DFT results

1. platinum sulfide PtS₂ in R3̄m, No. 166: MACE-MPA-0+D3(BJ) (machine-learned potential) volume 18 Å3/atom; vs expt.: PtS2 (P-3m1): volume = 18.26 Å³/atom (diffraction)
2. intermetallic Hf₄PtPd in P4/mmm, No. 123: rev-vdW-DF2 density of states N(E) averaged over approximately E_F ± 0.2 eV 0.551 states/eV per atom